{"compound": "CHN₅O₃", "space_group": "Cc, #9", "method": "HSE06+D3", "unit-cell parameter a [Å]": 8.020, "length of lattice vector c [Å]": 6.322, "ρ [g/cm3]": 1.918, "nearest-neighbor distance averaged over all atoms [Å]": 1.221, "lattice angle β of the conventional cell [°]": 100.2, "shortest O nearest-neighbour distance [Å]": 1.014, "observed": "a = 7.995, b = 9.14, c = 6.227 Å (single crystal, 173 K, single-crystal X-ray diffraction, on the paper's own axes)"}
{"compound": "MgCdSn₂O₆", "space_group": "R3, #146", "method": "HSE06 hybrid DFT", "unit-cell parameter a [Å]": 5.380, "length of lattice vector c [Å]": 14.47, "ρ [g/cm3]": 6.455, "nearest-neighbor distance averaged over all atoms [Å]": 2.062}
{"compound": "beta-PbO", "space_group": "Pbcm", "system": "at 2 GPa", "method": "HSE06+D3", "unit-cell parameter a [Å]": 5.777, "b lattice parameter [Å]": 5.462, "length of lattice vector c [Å]": 4.679, "ρ [g/cm3]": 10.04, "nearest-neighbor distance averaged over all atoms [Å]": 2.217, "shortest Pb nearest-neighbour distance [Å]": 2.217, "observed": "PbO (Pbcm): a = 5.891, b = 5.489, c = 4.775 Å (diffraction, on the paper's own axes); PbO (β, orthorhombic (massicot), Pbcm) at ambient pressure: density 9.6 g/cm³"}
{"compound": "platinum(II) sulfide", "space_group": "P4₂/mmc, #131", "system": "-1.5% biaxial strain in the (001) plane", "method": "r2SCAN meta-GGA", "unit-cell parameter a [Å]": 3.444, "length of lattice vector c [Å]": 6.186, "ρ [g/cm3]": 10.28, "nearest-neighbor distance averaged over all atoms [Å]": 2.314, "shortest S nearest-neighbour distance [Å]": 2.314, "maximum distance from S to its first-shell neighbors [Å]": 2.314, "observed": "unstrained PtS (P42/mmc): density 10.04 g/cm³ (298 K); unstrained PtS (tetragonal, P42/mmc): a = 3.48, c = 6.11 Å (X-ray diffraction)"}
{"compound": "Hf3VCo4", "space_group": "P4/mmm", "system": "-2% biaxial strain in the (001) plane", "method": "DFT (PBEsol)", "unit-cell parameter a [Å]": 3.008, "length of lattice vector c [Å]": 12.53, "ρ [g/cm3]": 12.04, "nearest-neighbor distance averaged over all atoms [Å]": 2.609, "shortest V nearest-neighbour distance [Å]": 2.495, "maximum distance from V to its first-shell neighbors [Å]": 2.495}
{"compound": "CoIr₃", "space_group": "Pm3̄m, #221", "method": "r2SCAN meta-GGA", "unit-cell parameter a [Å]": 3.767, "ρ [g/cm3]": 19.74, "nearest-neighbor distance averaged over all atoms [Å]": 2.664, "shortest Ir nearest-neighbour distance [Å]": 2.664, "maximum distance from Ir to its first-shell neighbors [Å]": 2.664}
{"compound": "C₂H₆Cl₅TaTe", "space_group": "Cmc2₁, #36", "system": "at 2 GPa", "method": "r²SCAN+D3(BJ)", "unit-cell parameter a [Å]": 7.829, "b lattice parameter [Å]": 11.53, "length of lattice vector c [Å]": 10.35, "ρ [g/cm3]": 3.668, "nearest-neighbor distance averaged over all atoms [Å]": 1.646, "shortest H nearest-neighbour distance [Å]": 1.084, "observed": "C2H6Cl5TaTe (Cmc21): a = 8.023 Å (single crystal, 100 K, single-crystal X-ray diffraction, on the paper's own axes)"}
{"compound": "SnO2", "space_group": "P1", "method": "DFT (PBEsol)", "unit-cell parameter a [Å]": 5.737, "b lattice parameter [Å]": 8.255, "length of lattice vector c [Å]": 8.278, "ρ [g/cm3]": 3.110, "nearest-neighbor distance averaged over all atoms [Å]": 1.947, "shortest interatomic distance involving Sn [Å]": 1.938, "observed": "SnO2 (cassiterite, P42/mnm): density 6.99 g/cm³ (pure material)"}